[Boltzmann equation in PET-MAD, on a structure that the potential relaxed and DFT didn't] orthorhombic MgGeN2 in Pna2_1, temperature: 300: mean lattice thermal conductivity at 300 K by the Boltzmann equation in a learned potential = 62.86 W/(m K), lattice thermal conductivity in its best direction at 300 K by the Boltzmann equation in a learned potential = 67.58 W/(m K), lattice thermal conductivity in its worst direction at 300 K by the Boltzmann equation in a learned potential = 59.89 W/(m K), ratio of the best direction's lattice thermal conductivity to the worst's at 300 K by the Boltzmann equation in a learned potential = 1.13, mean lattice thermal conductivity with one isotope of each element at 300 K by the Boltzmann equation in a learned potential = 69.05 W/(m K), mean width of the phonons, as a share of their frequency, at 300 K by the Boltzmann equation in a learned potential = 0.40 %
[Boltzmann equation in PET-OMat, on a structure that the potential relaxed and DFT didn't] alpha-MnMoO4 in C2/m, temperature: 300 (remark: without scattering by spins): mean lattice thermal conductivity at 300 K by the Boltzmann equation in a learned potential = 1.41 W/(m K), lattice thermal conductivity in its best direction at 300 K by the Boltzmann equation in a learned potential = 1.55 W/(m K), lattice thermal conductivity in its worst direction at 300 K by the Boltzmann equation in a learned potential = 1.25 W/(m K), ratio of the best direction's lattice thermal conductivity to the worst's at 300 K by the Boltzmann equation in a learned potential = 1.25, mean lattice thermal conductivity with one isotope of each element at 300 K by the Boltzmann equation in a learned potential = 1.42 W/(m K), lattice thermal conductivity along a at 300 K by the Boltzmann equation in a learned potential = 1.49 W/(m K)
[Boltzmann equation in PET-OMat, on a structure that the potential relaxed and DFT didn't] tetragonal zinc manganese tin oxide ZnMnSnO4 in P4_122, temperature: 300 (remark: without scattering by spins): mean lattice thermal conductivity at 300 K by the Boltzmann equation in a learned potential = 9.68 W/(m K), lattice thermal conductivity in its best direction at 300 K by the Boltzmann equation in a learned potential = 10.41 W/(m K), lattice thermal conductivity in its worst direction at 300 K by the Boltzmann equation in a learned potential = 9.32 W/(m K), ratio of the best direction's lattice thermal conductivity to the worst's at 300 K by the Boltzmann equation in a learned potential = 1.12, mean lattice thermal conductivity with one isotope of each element at 300 K by the Boltzmann equation in a learned potential = 9.81 W/(m K), lattice thermal conductivity along a at 300 K by the Boltzmann equation in a learned potential = 9.32 W/(m K)
[Boltzmann equation in PET-MAD, on a structure that the potential relaxed and DFT didn't] orthorhombic ZnGeN2 in Pna21, temperature: 300, grain: 20: mean lattice thermal conductivity at 300 K by the Boltzmann equation in a learned potential = 68.68 W/(m K), lattice thermal conductivity in its best direction at 300 K by the Boltzmann equation in a learned potential = 73.65 W/(m K), lattice thermal conductivity in its worst direction at 300 K by the Boltzmann equation in a learned potential = 64.12 W/(m K), ratio of the best direction's lattice thermal conductivity to the worst's at 300 K by the Boltzmann equation in a learned potential = 1.15, mean lattice thermal conductivity with one isotope of each element at 300 K by the Boltzmann equation in a learned potential = 74.88 W/(m K), mean width of the phonons, as a share of their frequency, at 300 K by the Boltzmann equation in a learned potential = 0.71 %
[Boltzmann equation in PET-MAD, on a structure that the potential relaxed and DFT didn't] trigonal ordered Cd0.25Zn0.75O in P3m1, temperature: 300: mean lattice thermal conductivity at 300 K by the Boltzmann equation in a learned potential = 15.22 W/(m K), lattice thermal conductivity in its best direction at 300 K by the Boltzmann equation in a learned potential = 18.16 W/(m K), lattice thermal conductivity in its worst direction at 300 K by the Boltzmann equation in a learned potential = 9.34 W/(m K), ratio of the best direction's lattice thermal conductivity to the worst's at 300 K by the Boltzmann equation in a learned potential = 1.95, mean lattice thermal conductivity with one isotope of each element at 300 K by the Boltzmann equation in a learned potential = 16.30 W/(m K), mean width of the phonons, as a share of their frequency, at 300 K by the Boltzmann equation in a learned potential = 1.10 %
[Boltzmann equation in PET-OMat, on a structure that the potential relaxed and DFT didn't] monoclinic Ba2SrY2Cu2PtO10 in C2/m, temperature: 300 (remark: without scattering by spins): mean lattice thermal conductivity at 300 K by the Boltzmann equation in a learned potential = 2.51 W/(m K), lattice thermal conductivity in its best direction at 300 K by the Boltzmann equation in a learned potential = 2.94 W/(m K), lattice thermal conductivity in its worst direction at 300 K by the Boltzmann equation in a learned potential = 1.82 W/(m K), ratio of the best direction's lattice thermal conductivity to the worst's at 300 K by the Boltzmann equation in a learned potential = 1.62, mean lattice thermal conductivity with one isotope of each element at 300 K by the Boltzmann equation in a learned potential = 2.52 W/(m K), lattice thermal conductivity along a at 300 K by the Boltzmann equation in a learned potential = 2.48 W/(m K)
[Boltzmann equation in PET-MAD, on a structure that the potential relaxed and DFT didn't] trigonal LuYO2S in P3m1, temperature: 300: mean lattice thermal conductivity at 300 K by the Boltzmann equation in a learned potential = 12.24 W/(m K), lattice thermal conductivity in its best direction at 300 K by the Boltzmann equation in a learned potential = 13.79 W/(m K), lattice thermal conductivity in its worst direction at 300 K by the Boltzmann equation in a learned potential = 9.15 W/(m K), ratio of the best direction's lattice thermal conductivity to the worst's at 300 K by the Boltzmann equation in a learned potential = 1.51, mean lattice thermal conductivity with one isotope of each element at 300 K by the Boltzmann equation in a learned potential = 12.27 W/(m K), mean width of the phonons, as a share of their frequency, at 300 K by the Boltzmann equation in a learned potential = 1.16 %
[Boltzmann equation in PET-OMat, on a structure that the potential relaxed and DFT didn't] tetragonal gadolinium niobium oxide GdNbO4 in I4_1/a, temperature: 300, grain: 20: mean lattice thermal conductivity at 300 K by the Boltzmann equation in a learned potential = 3.51 W/(m K), lattice thermal conductivity in its best direction at 300 K by the Boltzmann equation in a learned potential = 4.06 W/(m K), lattice thermal conductivity in its worst direction at 300 K by the Boltzmann equation in a learned potential = 2.40 W/(m K), ratio of the best direction's lattice thermal conductivity to the worst's at 300 K by the Boltzmann equation in a learned potential = 1.69, mean lattice thermal conductivity with one isotope of each element at 300 K by the Boltzmann equation in a learned potential = 3.51 W/(m K), mean width of the phonons, as a share of their frequency, at 300 K by the Boltzmann equation in a learned potential = 3.60 %
[Boltzmann equation in PET-MAD, on a structure that the potential relaxed and DFT didn't] triclinic silver indium selenide AgIn3Se5 in P1, temperature: 300: mean lattice thermal conductivity at 300 K by the Boltzmann equation in a learned potential = 1.42 W/(m K), lattice thermal conductivity in its best direction at 300 K by the Boltzmann equation in a learned potential = 1.74 W/(m K), lattice thermal conductivity in its worst direction at 300 K by the Boltzmann equation in a learned potential = 1.24 W/(m K), ratio of the best direction's lattice thermal conductivity to the worst's at 300 K by the Boltzmann equation in a learned potential = 1.40, mean lattice thermal conductivity with one isotope of each element at 300 K by the Boltzmann equation in a learned potential = 1.43 W/(m K), mean width of the phonons, as a share of their frequency, at 300 K by the Boltzmann equation in a learned potential = 2.97 %
[Boltzmann equation in PET-MAD, on a structure that the potential relaxed and DFT didn't] Y2CSe in R-3m, temperature: 300: mean lattice thermal conductivity at 300 K by the Boltzmann equation in a learned potential = 9.87 W/(m K), lattice thermal conductivity in its best direction at 300 K by the Boltzmann equation in a learned potential = 11.59 W/(m K), lattice thermal conductivity in its worst direction at 300 K by the Boltzmann equation in a learned potential = 9.00 W/(m K), ratio of the best direction's lattice thermal conductivity to the worst's at 300 K by the Boltzmann equation in a learned potential = 1.29, mean lattice thermal conductivity with one isotope of each element at 300 K by the Boltzmann equation in a learned potential = 10.34 W/(m K), mean width of the phonons, as a share of their frequency, at 300 K by the Boltzmann equation in a learned potential = 1.47 %
[Boltzmann equation in PET-OMat, on a structure that the potential relaxed and DFT didn't] orthorhombic MgRh2Ge2O8 in Imm2, temperature: 300, grain: 20: mean lattice thermal conductivity at 300 K by the Boltzmann equation in a learned potential = 22.96 W/(m K), lattice thermal conductivity in its best direction at 300 K by the Boltzmann equation in a learned potential = 24.56 W/(m K), lattice thermal conductivity in its worst direction at 300 K by the Boltzmann equation in a learned potential = 20.93 W/(m K), ratio of the best direction's lattice thermal conductivity to the worst's at 300 K by the Boltzmann equation in a learned potential = 1.17, mean lattice thermal conductivity with one isotope of each element at 300 K by the Boltzmann equation in a learned potential = 23.31 W/(m K), mean width of the phonons, as a share of their frequency, at 300 K by the Boltzmann equation in a learned potential = 1.00 %
[Boltzmann equation in PET-MAD, on a structure that the potential relaxed and DFT didn't] monoclinic tin telluride Sn5Te6 in C2/m, temperature: 300 (remark: without scattering by electrons; metallic, and in good metals electrons carry most of the heat; the lattice part leaves out scattering by electrons, so may be too high): mean lattice thermal conductivity at 300 K by the Boltzmann equation in a learned potential = 1.20 W/(m K), lattice thermal conductivity in its best direction at 300 K by the Boltzmann equation in a learned potential = 1.55 W/(m K), lattice thermal conductivity in its worst direction at 300 K by the Boltzmann equation in a learned potential = 0.97 W/(m K), ratio of the best direction's lattice thermal conductivity to the worst's at 300 K by the Boltzmann equation in a learned potential = 1.60, mean lattice thermal conductivity with one isotope of each element at 300 K by the Boltzmann equation in a learned potential = 1.21 W/(m K), lattice thermal conductivity along a at 300 K by the Boltzmann equation in a learned potential = 1.29 W/(m K)
[Boltzmann equation in PET-MAD, on a structure that the potential relaxed and DFT didn't] trigonal magnesium aluminum sulfide Mg2Al2S5 in P-3m1, temperature: 300: mean lattice thermal conductivity at 300 K by the Boltzmann equation in a learned potential = 10.31 W/(m K), lattice thermal conductivity in its best direction at 300 K by the Boltzmann equation in a learned potential = 15.05 W/(m K), lattice thermal conductivity in its worst direction at 300 K by the Boltzmann equation in a learned potential = 0.84 W/(m K), ratio of the best direction's lattice thermal conductivity to the worst's at 300 K by the Boltzmann equation in a learned potential = 17.89, mean lattice thermal conductivity with one isotope of each element at 300 K by the Boltzmann equation in a learned potential = 10.45 W/(m K), mean width of the phonons, as a share of their frequency, at 300 K by the Boltzmann equation in a learned potential = 1.28 %
[Boltzmann equation in PET-OMAD, on a structure that the potential relaxed and DFT didn't] rhombohedral Pt2Te2Se in R-3m, temperature: 300 (remark: without scattering by electrons; metallic, and in good metals electrons carry most of the heat; the lattice part leaves out scattering by electrons, so may be too high): mean lattice thermal conductivity at 300 K by the Boltzmann equation in a learned potential = 4.64 W/(m K), mean lattice thermal conductivity with one isotope of each element at 300 K by the Boltzmann equation in a learned potential = 4.72 W/(m K)
[Boltzmann equation in PET-MAD, on a structure that the potential relaxed and DFT didn't] cubic scandium oxide Sc2O3 in Ia-3, temperature: 300: mean lattice thermal conductivity at 300 K by the Boltzmann equation in a learned potential = 12.63 W/(m K), lattice thermal conductivity in its best direction at 300 K by the Boltzmann equation in a learned potential = 12.63 W/(m K), lattice thermal conductivity in its worst direction at 300 K by the Boltzmann equation in a learned potential = 12.63 W/(m K), ratio of the best direction's lattice thermal conductivity to the worst's at 300 K by the Boltzmann equation in a learned potential = 1.00, mean lattice thermal conductivity with one isotope of each element at 300 K by the Boltzmann equation in a learned potential = 12.64 W/(m K), mean width of the phonons, as a share of their frequency, at 300 K by the Boltzmann equation in a learned potential = 1.30 % [measured: thermal conductivity 17 W/(m K) (bixbyite, 298 K)]
[Boltzmann equation in PET-OMat, on a structure that the potential relaxed and DFT didn't] monoclinic V2O3, temperature: 300 (remark: without scattering by spins): mean lattice thermal conductivity at 300 K by the Boltzmann equation in a learned potential = 16.39 W/(m K), lattice thermal conductivity in its best direction at 300 K by the Boltzmann equation in a learned potential = 18.40 W/(m K), lattice thermal conductivity in its worst direction at 300 K by the Boltzmann equation in a learned potential = 15.38 W/(m K), ratio of the best direction's lattice thermal conductivity to the worst's at 300 K by the Boltzmann equation in a learned potential = 1.20, mean lattice thermal conductivity with one isotope of each element at 300 K by the Boltzmann equation in a learned potential = 16.39 W/(m K), lattice thermal conductivity along a at 300 K by the Boltzmann equation in a learned potential = 15.38 W/(m K)
[Boltzmann equation in PET-OMat, on a structure that the potential relaxed and DFT didn't] cubic titanium vanadium oxide TiV2O4 in Fd-3m, temperature: 300 (remark: without scattering by spins): mean lattice thermal conductivity at 300 K by the Boltzmann equation in a learned potential = 26.50 W/(m K), lattice thermal conductivity in its best direction at 300 K by the Boltzmann equation in a learned potential = 26.50 W/(m K), lattice thermal conductivity in its worst direction at 300 K by the Boltzmann equation in a learned potential = 26.50 W/(m K), ratio of the best direction's lattice thermal conductivity to the worst's at 300 K by the Boltzmann equation in a learned potential = 1.00, mean lattice thermal conductivity with one isotope of each element at 300 K by the Boltzmann equation in a learned potential = 26.64 W/(m K), lattice thermal conductivity along a at 300 K by the Boltzmann equation in a learned potential = 26.50 W/(m K)
[Boltzmann equation in PET-OMat, on a structure that the potential relaxed and DFT didn't] orthorhombic manganese oxide MnO2 in Pnma, temperature: 300: mean lattice thermal conductivity at 300 K by the Boltzmann equation in a learned potential = 37.32 W/(m K), lattice thermal conductivity in its best direction at 300 K by the Boltzmann equation in a learned potential = 72.24 W/(m K), lattice thermal conductivity in its worst direction at 300 K by the Boltzmann equation in a learned potential = 19.03 W/(m K), ratio of the best direction's lattice thermal conductivity to the worst's at 300 K by the Boltzmann equation in a learned potential = 3.80, mean lattice thermal conductivity with one isotope of each element at 300 K by the Boltzmann equation in a learned potential = 37.38 W/(m K), mean width of the phonons, as a share of their frequency, at 300 K by the Boltzmann equation in a learned potential = 0.61 % [measured: MnO2 (α, I4/m): thermal conductivity 0.65 W/(m K) (300 K, n-type, hydrothermally synthesized sample)]
[Boltzmann equation in PET-MAD, on a structure that the potential relaxed and DFT didn't] SrSnO3 in R-3, temperature: 300: mean lattice thermal conductivity at 300 K by the Boltzmann equation in a learned potential = 6.60 W/(m K), lattice thermal conductivity in its best direction at 300 K by the Boltzmann equation in a learned potential = 6.95 W/(m K), lattice thermal conductivity in its worst direction at 300 K by the Boltzmann equation in a learned potential = 5.91 W/(m K), ratio of the best direction's lattice thermal conductivity to the worst's at 300 K by the Boltzmann equation in a learned potential = 1.18, mean lattice thermal conductivity with one isotope of each element at 300 K by the Boltzmann equation in a learned potential = 6.64 W/(m K), mean width of the phonons, as a share of their frequency, at 300 K by the Boltzmann equation in a learned potential = 1.92 % [measured: SrSnO3 (Pnma): thermal conductivity 4.5 W/(m K) (polycrystal, 295 K)]
[Boltzmann equation in PET-MAD, on a structure that the potential relaxed and DFT didn't] monoclinic Co4ZnGa11 intermetallic in P2/m, temperature: 300 (remark: without scattering by electrons; metallic, and in good metals electrons carry most of the heat; the lattice part leaves out scattering by electrons, so may be too high): mean lattice thermal conductivity at 300 K by the Boltzmann equation in a learned potential = 3.38 W/(m K), lattice thermal conductivity in its best direction at 300 K by the Boltzmann equation in a learned potential = 3.78 W/(m K), lattice thermal conductivity in its worst direction at 300 K by the Boltzmann equation in a learned potential = 2.78 W/(m K), ratio of the best direction's lattice thermal conductivity to the worst's at 300 K by the Boltzmann equation in a learned potential = 1.36, mean lattice thermal conductivity with one isotope of each element at 300 K by the Boltzmann equation in a learned potential = 3.40 W/(m K), lattice thermal conductivity along a at 300 K by the Boltzmann equation in a learned potential = 3.76 W/(m K)
[Boltzmann equation in PET-MAD, on a structure that the potential relaxed and DFT didn't] defect chalcopyrite ZnGa2Te4 in I-4, temperature: 300: mean lattice thermal conductivity at 300 K by the Boltzmann equation in a learned potential = 6.12 W/(m K), lattice thermal conductivity in its best direction at 300 K by the Boltzmann equation in a learned potential = 6.82 W/(m K), lattice thermal conductivity in its worst direction at 300 K by the Boltzmann equation in a learned potential = 5.77 W/(m K), ratio of the best direction's lattice thermal conductivity to the worst's at 300 K by the Boltzmann equation in a learned potential = 1.18, mean lattice thermal conductivity with one isotope of each element at 300 K by the Boltzmann equation in a learned potential = 6.30 W/(m K), mean width of the phonons, as a share of their frequency, at 300 K by the Boltzmann equation in a learned potential = 0.75 %
[Boltzmann equation in PET-MAD, on a structure that the potential relaxed and DFT didn't] tetragonal sodium lutetium oxide NaLuO2 in I4_1/amd, temperature: 300: mean lattice thermal conductivity at 300 K by the Boltzmann equation in a learned potential = 7.89 W/(m K), lattice thermal conductivity in its best direction at 300 K by the Boltzmann equation in a learned potential = 8.29 W/(m K), lattice thermal conductivity in its worst direction at 300 K by the Boltzmann equation in a learned potential = 7.10 W/(m K), ratio of the best direction's lattice thermal conductivity to the worst's at 300 K by the Boltzmann equation in a learned potential = 1.17, mean lattice thermal conductivity with one isotope of each element at 300 K by the Boltzmann equation in a learned potential = 7.90 W/(m K), mean width of the phonons, as a share of their frequency, at 300 K by the Boltzmann equation in a learned potential = 3.15 %
[Boltzmann equation in PET-OMAD, on a structure that the potential relaxed and DFT didn't] tetragonal ordered AgIn0.5Ga0.5Te2 in I-4, temperature: 300: mean lattice thermal conductivity at 300 K by the Boltzmann equation in a learned potential = 1.89 W/(m K), lattice thermal conductivity in its best direction at 300 K by the Boltzmann equation in a learned potential = 1.95 W/(m K), lattice thermal conductivity in its worst direction at 300 K by the Boltzmann equation in a learned potential = 1.78 W/(m K), ratio of the best direction's lattice thermal conductivity to the worst's at 300 K by the Boltzmann equation in a learned potential = 1.09, mean lattice thermal conductivity with one isotope of each element at 300 K by the Boltzmann equation in a learned potential = 1.90 W/(m K), mean width of the phonons, as a share of their frequency, at 300 K by the Boltzmann equation in a learned potential = 3.78 %
[Boltzmann equation in PET-MAD, on a structure that the potential relaxed and DFT didn't] monoclinic cadmium phosphide CdP4 in P2_1/c, temperature: 300: mean lattice thermal conductivity at 300 K by the Boltzmann equation in a learned potential = 1.22 W/(m K), lattice thermal conductivity in its best direction at 300 K by the Boltzmann equation in a learned potential = 1.49 W/(m K), lattice thermal conductivity in its worst direction at 300 K by the Boltzmann equation in a learned potential = 0.90 W/(m K), ratio of the best direction's lattice thermal conductivity to the worst's at 300 K by the Boltzmann equation in a learned potential = 1.65, mean lattice thermal conductivity with one isotope of each element at 300 K by the Boltzmann equation in a learned potential = 1.22 W/(m K), mean width of the phonons, as a share of their frequency, at 300 K by the Boltzmann equation in a learned potential = 3.67 %